First-principles data

HSE06+D3 predicts that CB4Cl6O (space group R3m) has a theoretical band gap of 5.4 eV. PET-MAD-S 1.6 (machine-learned potential) gives ZrWTi3C5 (space group R3m) a stiffness matrix element C44 of 182.1 GPa, a Poisson's ratio (Hill) of 0.216, an aggregate compressional wave velocity V$_{P}$ of 7.920 km s⁻¹, a transverse sound velocity v$_{t}$ of the polycrystalline aggregate of 4.765 km s⁻¹ and a Debye temperature (elastic) of 709.5 K. r²SCAN gives CeIr$_{3}$ (space group R$\bar{3}$m, no. 166) a lattice parameter a of 5.296 Å, a length of lattice vector c of 26.44 Å, a density of 16.68 g/cm³, a mean nearest-neighbour distance of 2.749 Å, a shortest bond length from Ir to its first coordination sphere of 2.641 Å and a distance from Ir to its farthest first-shell neighbor of 3.428 Å. Experiment gives it a = 5.295, c = 26.219 Å (rhombohedral PuNi3 type, hexagonal setting, diffraction). r²SCAN predicts that Ba$_{3}$SrIr$_{2}$O$_{9}$ (space group P$\bar{3}$m1, no. 164) has a formation energy per atom of -2.1 eV atom⁻¹. HSE06 predicts that KBaP (space group F$\bar{4}$3m, no. 216) (-2.4% biaxial strain in the (110) plane) has a theoretical minimum direct band gap of 1.972 eV, an E(ε) − E(0) of 6.485 meV atom⁻¹ and an avg. in-plane stress (+ = tension) of -1.158 GPa. r²SCAN predicts that β-Al2TiO5 (space group Cmcm) (-2.4% biaxial strain in the (001) plane) has an electron effective mass of 2.29 m_e. r2SCAN+D3(BJ) predicts that C4H4N8O2 (space group P21/c) (+1.2% uniaxial strain along [001]) has an E(ε) − E(0) of 0.006 meV atom⁻¹ and a tension-positive uniaxial stress of 0.051 GPa. MS0 gives Fe3Ni (space group P4/mmm) (remark: doubtful) a mean carrier speed at the Fermi energy of 3.169 10⁵ m/s. MACE-MPA-0 (machine-learned potential) predicts that Ga$_{6}$AlN$_{3}$As$_{4}$ (space group Imm2, no. 44) (+1.12% shear strain between [010] and [001]) has an E(ε) − E(0) of 0.283 meV atom⁻¹ and a shear stress of 0.451 GPa. r²SCAN gives Pd$_{2}$Cu$_{13}$ (space group P$\bar{1}$, no. 2) (-1.5% biaxial strain in the (001) plane) a lattice parameter a of 5.634 Å, a unit-cell edge length b of 5.682 Å, a length of lattice vector c of 6.316 Å, a density of 9.724 g/cm³, a mean nearest-neighbour distance of 2.491 Å and a shortest bond length from Cu to its first coordination sphere of 2.454 Å. r2SCAN-L gives PbSnMgSe3 (space group Imm2) (remark: doubtful: it includes the strain energy of another functional's geometry) a formation energy per atom of -0.8 eV atom⁻¹. r2SCAN+D3(BJ) gives C$_{12}$H$_{14}$N$_{4}$O$_{6}$Cd (space group P$\bar{1}$, no. 2) a volume per atom of 10 A^3/atom. LDA predicts that CaZnAsI (space group R-3m) (+1.8% shear strain between [1-100] and [0001]) has an electron effective mass of 0.14 m_e. r²SCAN predicts that In$_{3}$S$_{4}$ (space group Fd$\bar{3}$m, no. 227) (-2% biaxial strain in the (001) plane) has a volume per atom of 24 A^3/atom. In the lab, unstrained In3S4 (Fd-3m) shows a volume of 22.02 Å³/atom (diffraction). PBEsol predicts that InGa$_{6}$N$_{4}$As$_{3}$ (space group R3m, no. 160) (+0.5% biaxial strain in the (0001) plane) has a volume per atom of 17 A^3/atom. HSE06 gives Ca$_{4}$TeSF$_{4}$ (space group Cmmm, no. 65) (-1.2% uniaxial strain along [010]) a theoretical minimum direct band gap of 3.641 eV and an optical transition energy (median) of 6.845 eV.